Calculated properties

Calculations on Mg2HgCdS4 (I-42m, No. 121) with hybrid DFT (HSE06) yield a mean atomic volume of 24.1 A^3/atom.

With DFT (r2SCAN), we obtain for Tc2FeSn3 (Cmmm, No. 65) (remark: with spin-orbit coupling) an E_compound − E_competing phases of 51 meV/atom.

Calculations on the (10-11) surface plane of LiCaAlF6 (lithium calcium hexafluoroaluminate) (P-31c, No. 163) with DFT (r2SCAN) yield a surface energy of 0.73 J/m^2.

With DFT (r2SCAN), we obtain for Na2BeSnS4 (I-4, No. 82) a calculated minimum direct energy gap of 2.90 eV.

Calculations on SnWO4 (stannous tungstate) (Pnna, No. 52) with r2SCAN+rVV10 yield an electron DOS mass of 3.45 m_0, a density of states effective mass of holes m_dh of 4.03 m_0, a closest approach in energy of the next band to the lowest conduction band in the vicinity of the CBM of 0.00 eV, an effective electron mass m_n* in the direction of lowest mass of 0.81 m_0, an electron effective mass in the heaviest direction of 17.62 m_0 and a splitting between the spin-up and spin-down conduction band minima of 0.00 eV.

With DFT (r2SCAN), we obtain for the (100) surface of IrAs3 (Im-3) a surface energy of 1.38 J/m^2.

With DFT (r2SCAN), we obtain for Hf3N (R-3c) a magnetization M of 0.00 μB per atom.

With hybrid DFT (HSE06), we obtain for (NH4)2NaAlF6 (Fm-3m, No. 225) a calculated energy band gap of 9.07 eV.

Calculations on cubic zirconium(IV) nitride with DFT (r2SCAN) yield a shear modulus of 110 GPa and an E-modulus of 278 GPa. Experimentally, Zr3N4 (Pnma) has a Young's modulus of 171.5 GPa (film, mean of five paired hardness and modulus readings).

Calculations on MgHg2CdTe4 (I-4) with r2SCAN+rVV10 yield a bulk elastic modulus of 42 GPa.

Calculations on ThOSe (P4/nmm) with DD-r2SCANH with spin-orbit coupling yield a bandgap difference (lowest direct − fundamental, DD-r2SCANH) of 0.00 eV.

Calculations on Ca2Pd3Ge(0001) surface (R-3m, No. 166) with DFT (r2SCAN) yield a surface energy of 1.01 J/m^2.

With DFT (r2SCAN), we obtain for double perovskite barium magnesium tungstate(210) surface a surface energy of 1.25 J/m^2.

Calculations on MgVO3 (Cmcm, No. 63) (start: r²SCAN) with spin-polarised G₀W₀@r2SCAN yield an E(lowest empty d) − E_CBM (G0W0, r2SCAN starting point) of 0.00 eV.

Calculations on Sr5Ga2As6(041) surface (Pbam, No. 55) with DFT (r2SCAN) yield a work function φ of 3.76 eV.

Calculations on RuBe7Ge8As16(02-1) surface (P1, No. 1) with DFT (r2SCAN) yield a surface energy of 0.83 J/m^2.

Calculations on orthorhombic perovskite calcium titanium oxide with hybrid DFT (HSE06) yield a calculated minimum direct energy gap of 3.95 eV, a theoretical density of 4.08 g cm⁻³ and an E_compound − E_competing phases of -16 meV/atom. Experimentally, it has a smallest direct gap of 3.5 eV (orthorhombic perovskite, Gamma-Gamma, approximate) and a density of 4.0439 g/cm³ (perovskite, orthorhombic (Pcmn), 298 K, X-ray diffraction).

With DFT (r2SCAN), we obtain for CuAu-type NiPt an elongation ratio of the Wulff shape of 1, a flatness of the Wulff construction of 1.01, an average surface energy γ_avg of the Wulff particle of 1.855 J/m^2, a formation energy of a 5 nm nanoparticle of 0.069 eV atom⁻¹ and a sphericity Ψ of the equilibrium particle shape of 0.91.

Calculations on YPd2Ga(101) surface (Pnma, No. 62) with DFT (r2SCAN) yield a surface energy of 1.28 J/m^2.

Calculations on Ba4Mg(CN2)4F2 (P21/c, No. 14) with an estimate of Ce³⁺'s light (r2SCAN+U ΔSCF and a learned potential's force constants, scaled to measurement) yield an estimated E_em (Ce³⁺, 5d→4f) of 3.34 eV.

With DFT (r2SCAN), we obtain for the (210) surface of LiScCuAl (F-43m) a surface energy of 1.52 J/m^2.

Calculations on HfCl (hafnium monochloride) (Fm-3m, No. 225) with DFT (r2SCAN) yield an enthalpy of formation of 0.14 eV atom⁻¹.

Calculations on K2LiInAs2 (Cmce, No. 64) with py-sc-fermi, on r2SCAN+rVV10's energies with HSE06's band edges yield a log₁₀ of the number of donor atoms incorporated in the lattice per cubic centimeter of 17.5.

Calculations on an As-for-Mo substitution (As_Mo) in orthorhombic aluminum molybdate with the study of a defect (r2SCAN, against HSE06's band edges, with one trapped carrier's self-interaction removed) yield an E_form (mid-gap Fermi level, growth conditions favoring the defect) of 1.24 eV.